First-principles data

crystal; space group; system; method; remark; result; measured
In3P2Sb; I4/mmm, tetragonal; -; DFT-PBEsol; -; bulk modulus 71 GPa; -
ZrTiSe3Te; Cm; at 4.5 GPa; r2SCAN+rVV10; doubtful: the average over energy may be far from the value at the Fermi level itself, and can even change the other way; density of states N(E) averaged over approximately E_F ± 0.2 eV 0.190 states/eV per atom; -
HgCd5S3Te3; Cm, monoclinic; biaxially strained by +1.6% in the (001) plane; DFT-HSE06; -; "longest Hg–X distance (X = first-shell neighbor) 2.788 angstrom; out-of-plane strain ε_⊥ for the (001) orientation -1.802 %"; -
Ta3NbRu2; Pm; -; DFT (LDA); -; density of states N(E) averaged over approximately E_F ± 0.4 eV 0.832 states/eV per atom; -
Pd2Rh2Cu; Cmcm; -; SevenNet-0 (machine-learned potential); without LO-TO splitting; top zone-centre optical mode 213 cm⁻¹; -
SnCaSrP2; Cmc2_1, orthorhombic; -; PET-MAD-S 1.6 (machine-learned potential); -; "Voigt–Reuss–Hill shear modulus 23.12 GPa; VRH-averaged elastic modulus E 59.05 GPa; Hill-averaged Poisson ratio 0.277; polycrystalline P-wave velocity 4.438 km s⁻¹; polycrystalline shear wave velocity 2.465 km s⁻¹; Debye characteristic temperature from elastic data 272.8 K"; -
CFN; P4/nmm, tetragonal; -; r2SCAN+rVV10; doubtful; hole conductivity effective mass (directional harmonic mean) 2.495 m0; -
Co2Ag3Cu3; Amm2; -; MACE-MPA-0 (machine-learned potential); -; "Voigt–Reuss–Hill shear modulus 41.53 GPa; VRH-averaged elastic modulus E 111.2 GPa; Hill-averaged Poisson ratio 0.339; polycrystalline P-wave velocity 4.275 km s⁻¹; polycrystalline shear wave velocity 2.112 km s⁻¹; Debye characteristic temperature from elastic data 292.2 K"; -
Zn3SnCd6S2Te8; P1; -; DFT-PBEsol; -; hole conductivity effective mass (directional harmonic mean) 1.208 m0; -
GaZn3Sr4; Pmm2, orthorhombic; -; r2SCAN+SOC; -; V/N 31.2 Å³/atom; -
Al2CrTa3C2; P3m1, trigonal; -; HISS; without LO-TO splitting; top zone-centre optical mode 722 cm⁻¹; -
Cr3Ni2; P4/mmm; -; DFT (LDA); doubtful: it relaxed to a cell whose proportions differ from the given one's by over 8%; "density of states N(E) averaged over approximately E_F ± 0.2 eV 1.350 states/eV per atom; DOS spin polarization near E_F -0.51 %; stiffness matrix element C11 287.4 GPa; stiffness matrix element C12 320.6 GPa; stiffness matrix element C13 182.1 GPa; stiffness matrix element C33 427.9 GPa"; -
C18H10Cl2O2S2; P-1, triclinic; at 1.5 gigapascals; HSE06+D3(BJ); -; "calculated lowest direct band-gap energy E_dir 1.912 eV; hole conductivity effective mass (directional harmonic mean) 3.999 m0"; C18H10Cl2O2S2 (P-1) at ambient pressure: optical gap 2.08 eV (295 K, optical spectroscopy)
Ag4AuHf; F-43m, cubic; -; DFT-HSE06; -; calculated energy band gap 0.00 eV; -
AlZnV4C2; P-6m2, hexagonal; -; DFT-HSE06; -; density of states N(E) averaged over approximately E_F ± 0.2 eV 0.418 states/eV per atom; -
CoNi3; P6_3/mmc, hexagonal; -; DFT-PBEsol; -; "lattice parameter a 4.898 angstrom; unit-cell parameter c 4.003 angstrom; density ρ 9.386 g/cm3; avg. NN distance r_NN 2.441 angstrom; distance from nickel to the closest atom in its first coordination shell 2.439 angstrom; longest Ni–X distance (X = first-shell neighbor) 2.458 angstrom"; -
Zr5HfC3N3; Cm, monoclinic; biaxially strained by -2.4% in the (001) plane; DFT-r2SCAN; -; "density of states N(E) averaged over approximately E_F ± 0.4 eV 0.271 states/eV per atom; E_strain 23.26 meV per atom; mean in-plane stress σ_∥ (positive = tensile) -12.91 GPa"; -
HfTiS2Se2; Cm; -; rVV10; -; formation energy -1.36 eV atom⁻¹; -
SnPb3Te4; C2/m, monoclinic; biaxially strained by +0.5% in the (001) plane; CHGNet 0.3.0 (machine-learned potential); -; "E_strain 0.144 meV per atom; mean in-plane stress σ_∥ (positive = tensile) 0.114 GPa"; -
Hg6S5Te; C2, monoclinic; -; Stillinger-Weber (force field); without LO-TO splitting; top zone-centre optical mode 345 cm⁻¹; -
VCsAs2Se7; C2, monoclinic; -; MACE-MPA-0 (machine-learned potential); without LO-TO splitting; top zone-centre optical mode 260 cm⁻¹; -
Li2AgNaRb4Te4; I-42m, tetragonal; -; DFT-PBEsol; -; "stiffness matrix element C33 30.12 GPa; stiffness matrix element C44 8.52 GPa; Hill-averaged Poisson ratio 0.283; polycrystalline P-wave velocity 2.845 km s⁻¹; polycrystalline shear wave velocity 1.566 km s⁻¹; Debye characteristic temperature from elastic data 162.4 K"; -
AlPd3Mn2; P4mm, tetragonal; -; DFT-PBEsol; -; "density of states N(E) averaged over approximately E_F ± 0.2 eV 0.533 states/eV per atom; DOS spin polarization near E_F -11.48 %; largest atomic spin magnetic moment 3.630 μ_B"; -
ScO2; I4_1/amd, tetragonal; -; DFT-PBEsol; -; "density of states N(E) averaged over approximately E_F ± 0.2 eV 1.515 states/eV per atom; total-energy difference E − E_C2/m 477.4 meV per atom"; -
Nb2As2P; Cm, monoclinic; -; r2SCAN+SOC; doubtful: it includes the strain energy of another functional's geometry; formation energy -0.62 eV atom⁻¹; -
FePS4; C2/m, monoclinic; -; PBEsol+DMFT; -; calculated energy band gap 0.00 eV; -
TlRh2Nb2Sb; I-42d, tetragonal; -; DFT-HSE06; -; "density ρ 10.23 g/cm3; avg. NN distance r_NN 2.632 angstrom; lattice parameter a 6.153 angstrom; unit-cell parameter c 12.30 angstrom; mean distance d_avg of the 10 nearest atoms from the Tl site 2.930 angstrom"; -
Pb2Sn2SSe3; P4mm; -; DFT (LDA); -; formation energy -0.49 eV atom⁻¹; -
YbGa2Al2; I4/mmm; -; DFT-r2SCAN; -; bulk modulus 69 GPa; -
Al2B6N5P3; P3m1, trigonal; -; SevenNet-0 (machine-learned potential); -; formation energy -0.50 eV atom⁻¹; -
AlB4N5; I-4, tetragonal; uniaxial strain ε = +1.5% along [001]; DFT-HSE06; -; "calculated lowest direct band-gap energy E_dir 5.949 eV; hole conductivity effective mass (directional harmonic mean) 0.579 m0; E_strain 2.518 meV per atom; uniaxial normal stress (compression negative) 8.405 GPa"; -
SnHg5Se3TeS2; Cm; -; DFT-r2SCAN; doubtful: it includes the strain energy of another functional's geometry; formation energy -0.17 eV atom⁻¹; -